DFT results

Compound	Symmetry	Case	Theory	Remark	Result	measured
lutetium orthotantalate (LuTaO4)	Pc, no. 7	-	DFT-PBEsol	-	hole mass (harmonic mean over directions) 2.453 m_e; shear modulus (Hill average) 69.89 GPa; Young's modulus (Hill average) 183.2 GPa; Poisson's ratio (Hill average) 0.310; longitudinal speed of sound in a polycrystal 5.132 km/s	-
NbVMoO8	Cm, no. 8	+2% uniaxial strain along [001]	LDA+U	-	hole mass (harmonic mean over directions) 2.104 m_e	-
W2Mo2S5Te3	Cm, no. 8	+0.75% biaxial strain in the (010) plane	PBE+D3(BJ)	-	hole mass (harmonic mean over directions) 1.209 m_e; energy relative to the unstrained cell 0.742 meV/atom; mean in-plane stress, positive in tension 0.885 GPa	-
W3MoSe8	Imm2, no. 44	-0.75% biaxial strain in the (010) plane	PBE+D3(BJ)	-	hole mass (harmonic mean over directions) 0.917 m_e; energy relative to the unstrained cell 1.702 meV/atom; mean in-plane stress, positive in tension -1.774 GPa	-
demicheleite-(Br) (bismuth thiobromide)	-	+3% biaxial strain in the (100) plane, other dimensions held	PBE+D3(BJ)	doubtful	hole mass (harmonic mean over directions) 1.230 m_e	-
dirubidium trisulfide (Rb2S3)	Cmc2_1, no. 36	-	DFT-PBE	-	hole mass (harmonic mean over directions) 3.386 m_e	-
Ge2SSe	P2_1/m, no. 11	+4.5% shear strain between [100] and [010]	rev-vdW-DF2	-	hole mass (harmonic mean over directions) 0.493 m_e; energy relative to the unstrained cell 5.980 meV/atom; shear stress 1.919 GPa	-
YScTa2O8	P2	-1.5% uniaxial strain along [100]	DFT (LDA)	-	hole mass (harmonic mean over directions) 2.173 m_e; energy relative to the unstrained cell 1.034 meV/atom; uniaxial stress, positive in tension -2.080 GPa	-
silver sulfobromide (Ag3SBr)	R32, no. 155	-	DFT-PBEsol	doubtful: the gap is so narrow that the bands may be inverted	hole mass (harmonic mean over directions) 1.129 m_e	-
WZ indium monophosphide	-	-	DFT (LDA)	-	hole mass (harmonic mean over directions) 0.145 m_e; shear modulus (Hill average) 33.94 GPa; Young's modulus (Hill average) 87.98 GPa; elastic constant C11 120.9 GPa; elastic constant C12 52.81 GPa	InP (F-43m): shear modulus = 34 GPa, Young's modulus = 86 GPa; InP (P63mc): hole mass = 0.25 m_e (nanostructure, in the basal plane, magneto-photoluminescence up to 29 T)
Cd7ZnSe8	P3m1, no. 156	+3.6% shear strain between [11-20] and [0001]	DFT-r2SCAN	-	hole mass (harmonic mean over directions) 0.318 m_e; energy relative to the unstrained cell 1.536 meV/atom; shear stress 0.482 GPa	-
ScIn2GaN4	Cm, no. 8	-1.5% biaxial strain in the (001) plane	DFT (LDA)	doubtful	hole mass (harmonic mean over directions) 1.088 m_e	-
ferroelectric lithium metaniobate	-	-	AM05	-	hole mass (harmonic mean over directions) 1.911 m_e	-
Ga4Al2As5Sb	Pm	-	DFT-PBEsol	doubtful: the gap is so narrow that the bands may be inverted	hole mass (harmonic mean over directions) 0.093 m_e	-
W2S3Se	Cm, no. 8	at 1 GPa	PBE+D3(BJ)	-	hole mass (harmonic mean over directions) 0.643 m_e	-
PbS	Fm-3m	on the lattice of BaS	DFT-PBE	-	hole mass (harmonic mean over directions) 0.272 m_e	unstrained PbS (halite, Fm-3m): hole mass = 0.1 m_e (density-of-states)
γ-copper monoiodide	-	-	revTPSS	-	hole mass (harmonic mean over directions) 0.435 m_e	hole mass = 1.4 m_e (from emission band temperature shift, exciton-electron collision emission)
InVN2Cl2	Cm	-	PBE+D3(BJ)	doubtful	hole mass (harmonic mean over directions) 2.515 m_e	-
Sc2GaAlO6	R3, no. 146	-	DFT (LDA)	-	hole mass (harmonic mean over directions) 1.587 m_e	-
Hf3ZrO8	P-43m, no. 215	-	DFT-PBEsol	-	hole mass (harmonic mean over directions) 1.730 m_e	-
Ag2GaAlO4	C2/m, no. 12	-	PBE+D3(BJ)	-	hole mass (harmonic mean over directions) 1.153 m_e	-
CaSrSn2O6	P4/mmm, no. 123	at 3 GPa	AM05	doubtful	hole mass (harmonic mean over directions) 1.018 m_e	-
GaAlN2	P-6m2, no. 187	-	DFT-r2SCAN	-	hole mass (harmonic mean over directions) 0.478 m_e	-
tetragonal hafnium(IV) oxide	-	+3% biaxial strain in the (001) plane	rev-vdW-DF2	doubtful	hole mass (harmonic mean over directions) 1.323 m_e	-
Ca2OS	P-4m2, no. 115	-	rev-vdW-DF2	doubtful	hole mass (harmonic mean over directions) 0.771 m_e	-
trigonal elemental selenium	P3_221, no. 154	-	r2SCAN+rVV10	-	hole mass (harmonic mean over directions) 0.376 m_e	hole mass = 1.4 m_e (trigonal, density-of-states)
monoclinic tungstia	P2_1/c, no. 14	+1.6% uniaxial strain along [001]	revTPSS	doubtful: the cells may differ in a second way, such as a distortion that only some of them made, so their differences needn't come from the stated change	hole mass (harmonic mean over directions) 1.641 m_e	-
brookite TiO2	Pbca	-3% uniaxial strain along [001], other dimensions held	GFN1-xTB (tight binding)	-	hole mass (harmonic mean over directions) 3.725 m_e; energy relative to the unstrained cell 7.017 meV/atom; uniaxial stress, positive in tension -8.124 GPa	unstrained TiO2 (anatase, I41/amd): hole mass = 0.8 m_e
Mo2S3Te	Imm2, no. 44	at 2 GPa	PBE+D3(BJ)	-	hole mass (harmonic mean over directions) 2.655 m_e	-
ScBiAl2O6	R3, no. 146	+3% biaxial strain in the (0001) plane	DFT-PBE	doubtful	hole mass (harmonic mean over directions) 1.864 m_e	-
Pb2TiSnO6	P4/mmm, no. 123	-	DFT (LDA)	-	hole mass (harmonic mean over directions) 0.468 m_e	-
cubic BaTiO3	Pm-3m	-4.5% biaxial strain in the (110) plane	DFT-PBEsol	-	hole mass (harmonic mean over directions) 0.552 m_e; energy relative to the unstrained cell 69.33 meV/atom; mean in-plane stress, positive in tension -21.05 GPa	-